{"formula": "FeCoGa₂", "sg": "P4/mmm, no. 123", "xc": "GGA-PBEsol", "atomic volume [Å3/atom]": 11.5}
{"formula": "In2Ga4ScAlSe12", "sg": "P1", "case": "-0.75% biaxial strain in the (010) plane", "xc": "GGA-PBE", "remark": "doubtful: it includes the strain energy of another functional's geometry", "strain energy [meV/atom]": 2.504}
{"formula": "ordered W₀.₅Mo₀.₅SSe", "sg": "P3m1, no. 156", "case": "biaxial ε∥ = -1.2%, (0001) plane", "xc": "GFN1-xTB (tight binding)", "minimum optical phonon frequency ω_min at the Γ point (imaginary modes negative) [cm⁻¹]": 22.95}
{"formula": "ordered Si₀.₅Ge₀.₅", "sg": "P3m1, no. 156", "xc": "PET-MAD-S 1.6 (machine-learned potential)", "enthalpy of formation [eV/atom]": 0.01}
{"formula": "ordered Zr₀.₂₅Ti₀.₇₅O₂", "sg": "C222, no. 21", "case": "biaxial ε∥ = +1.6%, (010) plane", "xc": "GGA-PBE", "remark": "doubtful", "hole effective mass mh* harmonically averaged over directions [mₑ]": 2.361}
{"formula": "InGa₄AlP₆", "sg": "R3, no. 146", "case": "biaxial ε∥ = +1%, (0001) plane", "xc": "MACE-MPA-0 (machine-learned potential)", "atomic volume [Å3/atom]": 22.2}
{"formula": "Pb₃SSeTe", "sg": "Imm2, no. 44", "xc": "GGA-PBEsol", "enthalpy of formation [eV/atom]": -0.47}
{"formula": "ordered Mg₀.₅Zn₀.₅In₂N₂F₂", "sg": "F4̄3m, no. 216", "xc": "GGA-PBEsol", "remark": "doubtful", "density of electronic states g(E) within roughly 0.4 eV on either side of the Fermi level [states/eV per atom]": 0.199}
{"formula": "KFeSnO₄", "sg": "Pnma, no. 62", "xc": "PBE+U", "enthalpy of formation [eV/atom]": -1.82}
{"formula": "TiSi", "sg": "Cmmm", "case": "+4.5% biaxial strain in the (001) plane", "xc": "optB88-vdW", "atomic volume [Å3/atom]": 15.5}
{"formula": "wurtzite CuCl", "case": "+1% strain applied along the [11̄00] axis", "xc": "GFN1-xTB (tight binding)", "atomic volume [Å3/atom]": 21.0, "experiment": "unstrained CuCl (P63mc): volume 21.25 Å³/atom (diffraction)"}
{"formula": "Fe₃AlO₆", "sg": "R3, no. 146", "case": "-0.8% strain applied along the [0001] axis", "xc": "GGA-PBE", "mean strain normal to the load axis [%]": 0.203}
{"formula": "Cu3HgC", "sg": "Pm-3m", "case": "+1.2% biaxial strain in the (001) plane", "xc": "GGA-PBE", "remark": "without LO-TO splitting", "highest optical phonon frequency at Γ [cm⁻¹]": 581}
{"formula": "InAs", "sg": "P6₃mc, no. 186", "case": "lattice fixed to that of InSb", "xc": "r2SCANh", "theoretical band-gap energy [eV]": 0.24, "experiment": "unstrained InAs (F-43m): band gap 0.35 eV (bulk)"}
{"formula": "YFeF₆", "sg": "P4₂/m, no. 84", "xc": "PBE+U", "largest single-site spin moment (m_max) [μ_B]": 4.450}
{"formula": "kochkarite (PbBi4Te7)", "sg": "P-3m1", "case": "+0.8% uniaxial strain along [11-20]", "xc": "PBE+D3(BJ)", "theoretical band-gap energy [eV]": 0.32, "experiment": "unstrained PbBi4Te7 (P-3m1): band gap 0.2 eV"}
{"formula": "Pt₃In₅Al", "sg": "P3m1, no. 156", "xc": "GGA-PBEsol", "remark": "doubtful: the k-mesh, or the interpolation on it, may be too coarse", "cell length a [Å]": 4.407, "lattice constant c [Å]": 11.11}
{"formula": "GdAlO₃", "sg": "P3m1, no. 156", "xc": "SevenNet-0 (machine-learned potential)", "enthalpy of formation [eV/atom]": -2.95, "experiment": "GdAlO3 (perovskite, Pnma): formation enthalpy -1785 kJ/mol (298 K)"}
{"formula": "InSbSTe₂", "sg": "R3m, no. 160", "xc": "PBE+D3(BJ)", "remark": "doubtful", "relative permittivity εr (electronic contribution, averaged over directions)": 27.01, "long-wavelength index of refraction (isotropic average)": 5.197}
{"formula": "NaCu₇O₄", "sg": "C2/m, no. 12", "xc": "PBE+D4", "remark": "doubtful: it includes the strain energy of another functional's geometry", "enthalpy of formation [eV/atom]": -0.47}
{"formula": "TaAl", "sg": "P4/mmm, no. 123", "case": "+2% strain applied along the [001] axis", "xc": "rSCAN", "remark": "doubtful", "density of electronic states g(E) within roughly 0.2 eV on either side of the Fermi level [states/eV per atom]": 0.349}
{"formula": "SiO2", "sg": "I41/amd", "xc": "DFT-LDA", "remark": "doubtful: it includes the strain energy of another functional's geometry", "enthalpy of formation [eV/atom]": -3.08, "experiment": "SiO2 (α-quartz): formation enthalpy -910.7 kJ/mol (298 K, assessed for consistency with phase equilibria)"}
{"formula": "zinc-blende AlP", "case": "at 6 GPa", "xc": "GGA-PBEsol", "cell length a [Å]": 5.358, "crystal density [g cm⁻³]": 2.503, "mean nearest-neighbour distance [Å]": 2.320, "min. Al–1NN distance [Å]": 2.320, "longest Al–neighbour distance in the first coordination sphere [Å]": 2.320, "volume change [%]": -5.914, "experiment": "AlP (cubic, F-43m) at ambient pressure: density 2.4 g/cm³ (300 K); AlP (sphalerite, F-43m) at ambient pressure: a = 5.451 Å (298 K)"}
{"formula": "full-Heusler VFe₂Al", "case": "-3% strain applied along the [001] axis", "xc": "GGA-PBEsol", "crystal density [g cm⁻³]": 7.135, "mean nearest-neighbour distance [Å]": 2.430, "min. Al–1NN distance [Å]": 2.430, "longest Al–neighbour distance in the first coordination sphere [Å]": 2.430, "mean strain normal to the load axis [%]": 0.726}
{"formula": "KTiSe₂", "sg": "R3m, no. 160", "case": "-4.5% biaxial strain in (0001), no Poisson relaxation", "xc": "GGA-PBEsol", "mean nearest-neighbour distance [Å]": 2.680, "min. Se–1NN distance [Å]": 2.551, "longest Se–neighbour distance in the first coordination sphere [Å]": 2.558}
{"formula": "RuCo₂PtSi₈", "sg": "P2/m, no. 10", "xc": "MACE-MPA-0 (machine-learned potential)", "remark": "without LO-TO splitting", "highest optical phonon frequency at Γ [cm⁻¹]": 356}
{"formula": "Ca3SeTe2", "sg": "P-6m2", "xc": "PET-OMat-S (machine-learned potential)", "atomic volume [Å3/atom]": 31.0}
{"formula": "Sc₂LuAlO₆", "sg": "P6̄m2, no. 187", "case": "+3% strain applied along the [0001] axis", "xc": "GGA-PBEsol", "remark": "doubtful", "hole effective mass mh* harmonically averaged over directions [mₑ]": 1.061}
{"formula": "ordered SrZr₀.₅Ti₀.₅O₃", "sg": "I4/m, no. 87", "case": "+1.5% biaxial strain in (001), no Poisson relaxation", "xc": "optB88-vdW", "theoretical band-gap energy [eV]": 2.49}
{"formula": "In₃V₃N₈", "sg": "Pm, no. 6", "xc": "DFT-LDA", "remark": "doubtful", "hole effective mass mh* harmonically averaged over directions [mₑ]": 1.595}
{"formula": "ordered LiIn₀.₅Al₀.₅Se₂", "sg": "I4̄, no. 82", "xc": "GGA-PBE", "remark": "doubtful: it includes the strain energy of another functional's geometry", "enthalpy of formation [eV/atom]": -0.98}
{"formula": "SrMnCO2", "sg": "Pmmm", "case": "-1% uniaxial strain along [100]", "xc": "GGA-PBEsol", "net magnetization [μ_B/atom]": 0.00}